First-principles data

EAM (force field) run on B11 AgTi (remark: without LO-TO splitting) finished: highest phonon wavenumber at q = 0 (without LO–TO splitting) = 258 1/cm
GFN1-xTB (tight binding) run on ReW7 (P-4m2) (remark: without LO-TO splitting) finished: highest phonon wavenumber at q = 0 (without LO–TO splitting) = 367 1/cm
PET-OMAD-S (machine-learned potential) run on ordered Al1.5Ga0.5O3 (Cm), +4.5% (010) biaxial strain (remark: without LO-TO splitting) finished: highest phonon wavenumber at q = 0 (without LO–TO splitting) = 741 1/cm
LDA run on Al3ScC3 (P6_3/mmc) (remark: without LO-TO splitting) finished: highest phonon wavenumber at q = 0 (without LO–TO splitting) = 801 1/cm
MACE-MPA-0 (machine-learned potential) run on HfSi2Ge3 (I-4m2) (remark: doubtful: it relaxed to a cell whose proportions differ from the given one's by over 8%; without LO-TO splitting) finished: highest phonon wavenumber at q = 0 (without LO–TO splitting) = 310 1/cm
PBE run on ordered Sn0.25Si0.25Ge0.5 (P-4m2), -2% uniaxial deformation along [100] (remark: without LO-TO splitting) finished: highest phonon wavenumber at q = 0 (without LO–TO splitting) = 355 1/cm
PBEsol run on B1 CsI, +2% (111) biaxial strain (remark: without LO-TO splitting) finished: highest phonon wavenumber at q = 0 (without LO–TO splitting) = 61 1/cm [measured: unstrained CsI (Pm-3m): highest zone-centre phonon 63.7 cm⁻¹ (give or take 1.7)]
PBEsol run on Cd2SSe (P-4m2), +1.2% shear strain between [100] and [001] (remark: without LO-TO splitting) finished: highest phonon wavenumber at q = 0 (without LO–TO splitting) = 252 1/cm
revPBE run on CdPdAl2 (Fm-3m) (remark: without LO-TO splitting) finished: highest phonon wavenumber at q = 0 (without LO–TO splitting) = 197 1/cm
PBE run on InGaAsSb (R3m), +3.6% biaxial strain in the (0001) plane (remark: without LO-TO splitting) finished: highest phonon wavenumber at q = 0 (without LO–TO splitting) = 197 1/cm
PBEsol run on Cu2AgIn (F-43m) (remark: without LO-TO splitting) finished: highest phonon wavenumber at q = 0 (without LO–TO splitting) = 176 1/cm
MACE-MPA-0+D3(BJ) (machine-learned potential) run on orthorhombic ZnSb (Pbca) (remark: without LO-TO splitting) finished: highest phonon wavenumber at q = 0 (without LO–TO splitting) = 200 1/cm [measured: highest zone-centre phonon 195 cm⁻¹ (orthorhombic, single crystal, infrared reflectivity)]
EAM (force field) run on AlCuCo (Imma) (remark: without LO-TO splitting) finished: highest phonon wavenumber at q = 0 (without LO–TO splitting) = 371 1/cm
PBE run on YKF4 (R-3m), +4.5% shear, axes [0001] and [1-100] (remark: without LO-TO splitting) finished: highest phonon wavenumber at q = 0 (without LO–TO splitting) = 437 1/cm
SevenNet-0 (machine-learned potential) run on double perovskite MoNiBa2O6 (Fm-3m) (remark: not the ground state; without LO-TO splitting) finished: highest phonon wavenumber at q = 0 (without LO–TO splitting) = 749 1/cm
PBE run on Al2CuNi (P4/mmm), +1% (001) biaxial strain (remark: without LO-TO splitting) finished: highest phonon wavenumber at q = 0 (without LO–TO splitting) = 350 1/cm